Formula & Symmetry & System & Method & Remark & Result & expt. \\
\hline
D019 MoCo3 & P63/mmc & - & TM & doubtful: it includes the strain energy of another functional's geometry & formation energy from the elements -0.04 eV per atom & formation enthalpy = -21.2 kJ/mol (298 K, solid-electrolyte emf data) \\
Ir2InB & Cmcm, No. 63 & ε_[010] = -0.5%, uniaxial & PBEsol & - & average volume per atom 13.6 Å^3/atom & - \\
Cr4ZrSe8 & P-3m1, No. 164 & +2.25% biaxial (0001) strain at constant perpendicular cell length & SevenNet-0 (machine-learned potential) & - & strain-induced change in total energy 7.889 meV/atom; half-trace of the in-plane stress tensor (compression negative) 2.532 GPa & - \\
Mg2ZrGeO6 & R3, No. 146 & - & HSE06 & - & electron band mass 1.00 mₑ & - \\
Ir3Co & I4/mmm, No. 139 & ε_[001] = -1%, uniaxial & PBEsol & doubtful & E_MCA (positive: easy axis, negative: easy plane) -0.435 meV/atom; MAE per unit volume (positive for easy-axis anisotropy) -5.303 MJ/m³ & - \\
Cr2Ti3Hf2N7 & R3m, No. 160 & - & BEEF-vdW & - & density of electronic states g(E) within roughly 0.4 eV on either side of the Fermi level 0.346 states/eV per atom; spin polarization near the Fermi level -16.35 %; highest spin moment of any atom 2.401 μ_B & - \\
Fe3IrN & Pm-3m, No. 221 & - & HSE12 & - & highest spin moment of any atom 3.111 μ_B & - \\
Mn2AlB2 MAB phase & Cmmm & +2% uniaxial strain along [001], other dimensions held & HISS & - & computed band gap E_g 0.00 eV & unstrained Mn2AlB2 (Cmmm): band gap = 0 eV (metallic, no gap) \\